First-principles data

Ge2SeTe (P21/m) by rev-vdW-DF2 => average volume per atom 25.6 Å³/atom
Pd2AlSn (P21/c), -1.6% uniaxial strain along [001] by HSE06 hybrid DFT => average volume per atom 17.2 Å³/atom
GaAlAu4Y6 (Fmmm) by DFT (PBEsol) => average volume per atom 22.4 Å³/atom
Pb4Zn2Se3Te3 (C2/m) by r2SCAN meta-GGA => average volume per atom 29.9 Å³/atom
HfTa2WO10 (P4), at 10 GPa by DFT (PBEsol) => average volume per atom 12.0 Å³/atom
SnZnAu2Sr (F222), I-4m2 configuration by PET-OMat-S (machine-learned potential) => average volume per atom 23.8 Å³/atom
Au4Ge (I4/m) by HISS+SOC => average volume per atom 17.4 Å³/atom
SnSi4C3Ge2 (Imm2) by GFN1-xTB (tight binding) => average volume per atom 16.3 Å³/atom
MnV4 (I4/m) by r²SCAN+rVV10 => average volume per atom 12.5 Å³/atom
Zr3PtS6Se2 (R-3m), uniaxial strain ε = -1.6% along [0001] by DFT (PBEsol) => average volume per atom 22.0 Å³/atom
AlRh2YGe (P4/nmm) by DFT (PBEsol) => average volume per atom 17.2 Å³/atom
Ge2SnS3 (P-3m1) by r²SCANh => average volume per atom 21.0 Å³/atom
Al2IrSr2 (C2/m) by HSE06 hybrid DFT => average volume per atom 26.8 Å³/atom
ZnHgCd2S4 (P1) by r2SCAN meta-GGA => average volume per atom 24.0 Å³/atom
C6H2Br2N2O (P212121), at a pressure of 1 GPa by PET-OMat-S+D3(BJ) (machine-learned potential) => average volume per atom 13.2 Å³/atom; vs measured: C6H2Br2N2O (P212121) at ambient pressure: volume 13.87 Å³/atom (200 K, diffraction)
Ca4Sr2SeTe5 (C2/m), uniaxial strain ε = -1% along [010] by DFT (PBEsol) => average volume per atom 31.7 Å³/atom
W4Nb2C3N3 (P3m1) by TM => average volume per atom 10.6 Å³/atom
Ti4K2O9 (C2/m), at a pressure of 12 GPa by DFT (PBEsol) => average volume per atom 11.6 Å³/atom
Zn2V3MnO8 (R-3m) by MACE-MPA-0 (machine-learned potential) => average volume per atom 11.3 Å³/atom
InSbSeTe2 (R-3m), R-3m-ordered, unlike-pair fraction 33% by r²SCAN+D3(BJ) => average volume per atom 30.3 Å³/atom
Al7InN2P6 (Pmm2), uniaxial strain ε = -1.2% along [010] by PET-OMAD-S (machine-learned potential) => average volume per atom 17.9 Å³/atom
CuRh4Sc5 (P4/mmm) by r2SCAN meta-GGA => average volume per atom 16.7 Å³/atom
Sr4ZnCdO6 (C2/m) by DFT (PBEsol) => average volume per atom 15.4 Å³/atom
AlN (Fm-3m) by PET-MAD-S 1.6 (machine-learned potential) => average volume per atom 8.2 Å³/atom; vs measured: AlN (P63mc): volume 10.43 Å³/atom (diffraction)
Au2BaSi (R3m) by DFT (PBEsol) => average volume per atom 24.4 Å³/atom
WTiS2Se2 (P-3m1) by r²SCAN+D3(BJ) => average volume per atom 19.8 Å³/atom
L12 PtFe3 by DFT (PBEsol) => average volume per atom 12.4 Å³/atom; vs measured: volume 14.49 Å³/atom (diffraction)
hanawaltite (Hg7O3Cl2) by DFT (PBEsol) => average volume per atom 22.1 Å³/atom; vs measured: volume 22.09 Å³/atom (diffraction)
CoFe2Cu3 (Pm), at a pressure of 4 GPa by EAM (force field) => average volume per atom 11.6 Å³/atom
antiperovskite InTi3N, uniaxial strain ε = -2.4% along [001] by WC => average volume per atom 14.3 Å³/atom
C18H10Cl2O2S2 (P-1) by rVV10 => average volume per atom 10.9 Å³/atom; vs measured: volume 11.20 Å³/atom (130 K, diffraction)
Nb2TiScSi2 (Ima2) by SevenNet-0 (machine-learned potential) (remark: doubtful: it relaxed to a cell whose proportions differ from the given one's by over 8%) => average volume per atom 17.5 Å³/atom